First-principles data

| Crystal | Space group | Case | Theory | Remark | Result | experimental value |
|---|---|---|---|---|---|---|
| TaTiCSi | R3m | - | r2SCAN meta-GGA | - | density ρ 8.255 g cm⁻³; mean nearest-neighbor separation 2.286 angstrom; lattice parameter a 3.072 angstrom; c lattice constant 19.86 angstrom; average distance from the Ti site to its 3 nearest neighbors 2.105 angstrom | - |
| K3Cl2Br | P-3m1 | - | DFT (PBE) | - | density ρ 2.480 g cm⁻³; mean nearest-neighbor separation 3.332 angstrom; lattice parameter a 5.470 angstrom; c lattice constant 6.927 angstrom; mean radius of the first coordination shell around the potassium site 3.574 angstrom | - |
| Zn5S4Te | R3m | - | DFT (PBEsol) | - | density ρ 4.653 g cm⁻³; mean nearest-neighbor separation 2.341 angstrom; lattice parameter a 3.886 angstrom; c lattice constant 47.70 angstrom; average distance from the Zn site to its 4 nearest neighbors 2.386 angstrom | - |
| TiS₂ | Pa3̄ | - | DFT (PBEsol) | - | density ρ 3.570 g cm⁻³; mean nearest-neighbor separation 2.434 angstrom; lattice parameter a 5.929 angstrom; average distance from the Ti site to its 6 nearest neighbors 2.434 angstrom | TiS2 (P-3m1): density 3.22 g/cm³ (293 K) |
| HfZr₂CN₂ | P3m1 | - | DFT (PBE) | - | density ρ 9.012 g cm⁻³; mean nearest-neighbor separation 2.283 angstrom; lattice parameter a 3.269 angstrom; c lattice constant 15.97 angstrom; average distance from the Zr site to its 6 nearest neighbors 2.322 angstrom | - |
| OsMnSrO₄ | I4mm | - | DFT (PBEsol) | - | density ρ 7.463 g cm⁻³; mean nearest-neighbor separation 1.979 angstrom; lattice parameter a 3.823 angstrom; c lattice constant 12.08 angstrom; mean radius of the first coordination shell around the manganese site 1.939 angstrom | - |
| Sb2GaN3 | Cm | - | DFT (PBEsol) | - | density ρ 6.040 g cm⁻³; mean nearest-neighbor separation 1.988 angstrom; lattice parameter a 15.21 angstrom; unit-cell edge length b 3.263 angstrom; c lattice constant 8.476 angstrom; β (conventional cell) 111.8 deg | - |
| ZnPbSeTe | R3m | - | DFT (PBEsol) | - | density ρ 6.024 g cm⁻³; mean nearest-neighbor separation 2.626 angstrom; lattice parameter a 4.332 angstrom; c lattice constant 24.38 angstrom; average distance from the Pb site to its 4 nearest neighbors 3.002 angstrom | - |
| FeBiO₃ | P4mm | - | DFT (PBEsol) | not the ground state | density ρ 7.927 g cm⁻³; mean nearest-neighbor separation 1.980 angstrom; lattice parameter a 3.698 angstrom; c lattice constant 4.792 angstrom; average distance from the Fe site to its 6 nearest neighbors 2.122 angstrom | FeBiO3 (R3c): density 8.37 g/cm³ |
| Al₃Ga₂InAs₆ | P31m | - | DFT (PBE) | - | density ρ 4.431 g cm⁻³; mean nearest-neighbor separation 2.498 angstrom; lattice parameter a 7.099 angstrom; c lattice constant 6.738 angstrom; average distance from the As site to its 4 nearest neighbors 2.517 angstrom | - |
| Ga₂InP₃ | P3m1 | - | DFT (PBE) | - | density ρ 4.238 g cm⁻³; mean nearest-neighbor separation 2.410 angstrom; lattice parameter a 3.998 angstrom; c lattice constant 9.829 angstrom; average distance from the P site to its 4 nearest neighbors 2.453 angstrom | - |
| In₂NP | P6̄m2 | - | rVV10 | - | density ρ 4.479 g cm⁻³; mean nearest-neighbor separation 2.323 angstrom; lattice parameter a 4.023 angstrom; c lattice constant 7.264 angstrom; average distance from the In site to its 3 nearest neighbors 2.323 angstrom | - |
| fluorite CdF2 | Fm-3m | - | DFT (PBE) | - | density ρ 6.042 g cm⁻³; mean nearest-neighbor separation 2.377 angstrom; lattice parameter a 5.489 angstrom; average distance from the Cd site to its 8 nearest neighbors 2.377 angstrom | density 6.382 g/cm³ (293 K, given as specific gravity), a = 5.388 Å (cubic) |
| MoP | P6₃/mmc | wurtzite-type initial configuration | DFT (PBEsol) | - | density ρ 6.091 g cm⁻³; mean nearest-neighbor separation 2.340 angstrom; lattice parameter a 4.053 angstrom; c lattice constant 4.866 angstrom; shortest Mo–X distance (X any atom) 2.340 angstrom | MoP (P-6m2): density 7.34 g/cm³ |
| ErReAg4 | F-43m | - | DFT (PBEsol) | - | density ρ 12.09 g cm⁻³; mean nearest-neighbor separation 2.816 angstrom; lattice parameter a 7.554 angstrom; average distance from the Ag site to its 6 nearest neighbors 2.671 angstrom | - |
| Ti2WN3 | P-3m1 | - | DFT (PBEsol) | - | density ρ 9.369 g cm⁻³; mean nearest-neighbor separation 2.105 angstrom; lattice parameter a 2.950 angstrom; c lattice constant 7.564 angstrom; average distance from the W site to its 6 nearest neighbors 2.163 angstrom | - |
| ordered GeS₁.₅Se₀.₅ | P3m1 | - | PBE+D3(BJ) | - | density ρ 4.439 g cm⁻³; mean nearest-neighbor separation 2.446 angstrom; lattice parameter a 3.456 angstrom; average distance from the Ge site to its 6 nearest neighbors 2.455 angstrom | - |
| TiSn₂GeS₄Se₄ | C2 | - | r2SCAN meta-GGA | - | density ρ 3.878 g cm⁻³; mean nearest-neighbor separation 2.323 angstrom; lattice parameter a 8.339 angstrom; unit-cell edge length b 10.00 angstrom; c lattice constant 8.237 angstrom; β (conventional cell) 91.36 deg | - |
| Hf2GeSiO8 | C2/m | - | r2SCAN meta-GGA | - | density ρ 7.735 g cm⁻³; mean nearest-neighbor separation 1.865 angstrom; lattice parameter a 9.146 angstrom; unit-cell edge length b 5.995 angstrom; c lattice constant 4.588 angstrom; β (conventional cell) 91.31 deg | - |
| CdAuSb | F4̄3m | +1.2% [001] uniaxial strain | DFT (PBE) | - | density ρ 9.613 g cm⁻³; mean nearest-neighbor separation 2.892 angstrom; minimum first-shell distance around Au 2.892 angstrom; d_max from Au to its first coordination shell 2.892 angstrom; ⟨ε_⊥⟩ -0.507 % | - |
| spinel Sn₃N₄ | - | - | r2SCAN meta-GGA | - | density ρ 7.396 g cm⁻³; mean nearest-neighbor separation 2.123 angstrom; lattice parameter a 9.046 angstrom; shortest Sn–X distance (X any atom) 2.099 angstrom | density 7.42 g/cm³ (γ, spinel), a = 9.037 Å (γ, spinel) |
| antifluorite Mg2Sn | Fm-3m | - | DFT (PBEsol) | - | density ρ 3.636 g cm⁻³; mean nearest-neighbor separation 2.917 angstrom; lattice parameter a 6.736 angstrom; average distance from the Sn site to its 8 nearest neighbors 2.917 angstrom | density 3.6 g/cm³ (antifluorite), a = 6.765 Å (antifluorite, 298 K) |
| Mg2HfTiO6 | I4mm | - | DFT (PBEsol) | - | density ρ 4.746 g cm⁻³; mean nearest-neighbor separation 1.919 angstrom; lattice parameter a 5.340 angstrom; c lattice constant 9.104 angstrom; average distance from the Mg site to its 8 nearest neighbors 2.515 angstrom | - |
| PbSi₃ | P4̄m2 | - | DFT (PBEsol) | - | density ρ 5.013 g cm⁻³; mean nearest-neighbor separation 2.452 angstrom; lattice parameter a 4.061 angstrom; c lattice constant 5.855 angstrom; average distance from the Pb site to its 4 nearest neighbors 2.619 angstrom | - |
| Al₂GaP₃ | Imm2 | - | DFT (PBEsol) | - | density ρ 2.945 g cm⁻³; mean nearest-neighbor separation 2.362 angstrom; lattice parameter a 3.864 angstrom; unit-cell edge length b 11.59 angstrom; c lattice constant 5.457 angstrom; average distance from the P site to its 4 nearest neighbors 2.365 angstrom | - |
| MgB₂C₂ | P3̄m1 | - | DFT (PBE) | - | density ρ 3.113 g cm⁻³; mean nearest-neighbor separation 1.791 angstrom; lattice parameter a 2.827 angstrom; c lattice constant 5.393 angstrom; average distance from the B site to its 4 nearest neighbors 1.715 angstrom | - |
| Sn₂Cu₃In₃ | Pmm2 | - | DFT (PBEsol) | - | density ρ 7.850 g cm⁻³; mean nearest-neighbor separation 2.673 angstrom; lattice parameter a 4.134 angstrom; unit-cell edge length b 6.376 angstrom; c lattice constant 6.199 angstrom; average distance from the In site to its 12 nearest neighbors 3.139 angstrom | - |
| Hf₃SrO₆ | P4/mmm | - | DFT (PBEsol) | - | density ρ 8.849 g cm⁻³; mean nearest-neighbor separation 2.191 angstrom; lattice parameter a 4.071 angstrom; c lattice constant 8.144 angstrom; mean radius of the first coordination shell around the hafnium site 2.433 angstrom | - |
| HgO | P3₂21 | - | r2SCAN+D3(BJ) | - | density ρ 11.09 g cm⁻³; mean nearest-neighbor separation 2.063 angstrom; lattice parameter a 3.585 angstrom; c lattice constant 8.744 angstrom; shortest Hg–X distance (X any atom) 2.063 angstrom | density 11.14 g/cm³ (trigonal), a = 3.577, c = 8.681 Å (trigonal) |
| Cu2SeBr2 | Pmmm | - | rev-vdW-DF2 | - | density ρ 4.645 g cm⁻³; mean nearest-neighbor separation 2.371 angstrom; lattice parameter a 3.708 angstrom; unit-cell edge length b 3.762 angstrom; c lattice constant 9.376 angstrom; average distance from the Se site to its 4 nearest neighbors 2.396 angstrom | - |
| Ni₂RuFe₂ | R3̄m | - | DFT (PBEsol) | - | density ρ 9.658 g cm⁻³; mean nearest-neighbor separation 2.471 angstrom; lattice parameter a 2.539 angstrom; c lattice constant 30.50 angstrom; average distance from the Ru site to its 12 nearest neighbors 2.556 angstrom | - |
| TeO₂ | P4₂/mnm | - | DFT (PBE) | - | density ρ 5.966 g cm⁻³; mean nearest-neighbor separation 2.179 angstrom; lattice parameter a 5.096 angstrom; c lattice constant 3.421 angstrom; average distance from the Te site to its 6 nearest neighbors 2.210 angstrom | a = 4.799, c = 3.778 Å (diffraction); TeO2 (paratellurite, P41212): density 5.9 g/cm³ (single crystal, 293 K) |